First-principles data

1. CuAl2SbSe2 in I-4m2: PBEsol+D3(BJ) (remark: doubtful: the gap is so narrow that the bands may be crossed or inverted) theoretical band gap 0.11 eV
2. Mg3CdHg2S6 in C2/m: HSE06 theoretical band gap 2.53 eV
3. hexagonal V3AlC2 in P6_3/mmc, no. 194: HSE06 theoretical band gap 0.00 eV
4. tetragonal Mo2Cu in I4/mmm, no. 139, in the Mo2Al lattice: HISS theoretical band gap 0.00 eV
5. WOCl4 in I4, -0.5% biaxial strain in the (001) plane: SOGGA theoretical band gap 1.89 eV
6. δ-Pd2Al3, +2% (11-20) biaxial strain, out-of-plane dimension fixed: MVS theoretical band gap 0.00 eV
7. tetragonal B3N2As in I-4m2, no. 119, -1.2% [001] uniaxial strain: DSH theoretical band gap 1.78 eV
8. monoclinic Al3SbS4Se2 in Cm, no. 8: HSE06 theoretical band gap 2.83 eV
9. chalcopyrite AgAlS2 in I-42d: PBEsol+D3(BJ)+SOC theoretical band gap 1.80 eV; vs lab value: band gap = 3.13 eV (chalcopyrite)
10. hexagonal Sr2NiCuSb2 in P-6m2, no. 187, -1.2% biaxial strain parallel to (0001): PBEsol theoretical band gap 0.00 eV
11. BaSr2Ca2Te5 in C2/m: AM05 theoretical band gap 1.43 eV
12. trigonal PtIr2 in P-3m1, no. 164: HSE12 theoretical band gap 0.00 eV
13. rhombohedral ordered Ga0.2Al0.8Sb0.6As0.4 in R3m, no. 160: HSE06 theoretical band gap 0.61 eV
14. tetragonal Ca3Sc2O7 in I4/mmm, no. 139: r2SCAN theoretical band gap 0.00 eV
15. tetragonal Ag2BiGaSe4 in I-4, no. 82: HSE06 theoretical band gap 1.74 eV
16. Cd5S4Se in R3m, at 8 GPa: B3LYP theoretical band gap 2.12 eV
17. orthorhombic tantalum pentoxide in Pmmn, no. 59, uniaxial strain ∥ [010]: +3%, transverse dimensions constant: MN15 theoretical band gap 5.39 eV; vs lab value: unstrained Ta2O5 (phase not stated): band gap = 3.85 eV (crystalline)
18. orthorhombic Ba2Lu2O5 in Ima2, no. 46: r²SCAN+D3(BJ)-ATM theoretical band gap 2.61 eV
19. Mn2Ga2S5 in P-3m1: r2SCAN (remark: not the ground state) theoretical band gap 0.18 eV; vs lab value: band gap = 1.58 eV (powder, diffuse reflectance)
20. wurtzite cadmium oxide: revPBE0 theoretical band gap 1.84 eV; vs lab value: CdO (Fm-3m): optical gap = 2.5 eV (direct)
21. trigonal Ga3Al3P4As2 in P3m1, no. 156: WC theoretical band gap 1.29 eV
22. hexagonal ordered Cs0.5Rb0.5LaO2 in P-6m2, no. 187, -1.5% biaxial strain parallel to (0001): revM11 theoretical band gap 9.68 eV
23. rhombohedral ordered In0.6Al0.4P0.4Sb0.6 in R3m, no. 160, uniaxial strain ∥ [1-100]: +3%, transverse dimensions constant: optB88-vdW theoretical band gap 0.00 eV
24. rhombohedral ordered In0.5Ga0.5P0.5Sb0.5 in R3m, no. 160, in the InAlPSb lattice: HISS theoretical band gap 0.00 eV
25. CaRhAl in P-62m: HSE06 theoretical band gap 0.00 eV
26. rhombohedral Na5H4F in R-3m, no. 166: HSE06 theoretical band gap 4.75 eV
27. tetragonal In3Ga2Al2Sb7 in I-4m2, no. 119: HSE06 theoretical band gap 0.79 eV
28. trigonal TiMo3C2N2 in P-3m1, no. 164: HSE06 theoretical band gap 0.00 eV
29. tetragonal Ta7Pt in I4/mmm, no. 139: HSE06 theoretical band gap 0.00 eV
30. hexagonal BaIr in P6_3/mmc, no. 194: r2SCAN theoretical band gap 0.00 eV
31. Cu2Al2S3Te in C2: MVS theoretical band gap 1.87 eV
32. tetragonal cadmium sulfide in P4_2/mnm, no. 136: DSH+SOC theoretical band gap 2.85 eV; vs lab value: CdS (P63mc): band gap = 2.4 eV (295 K)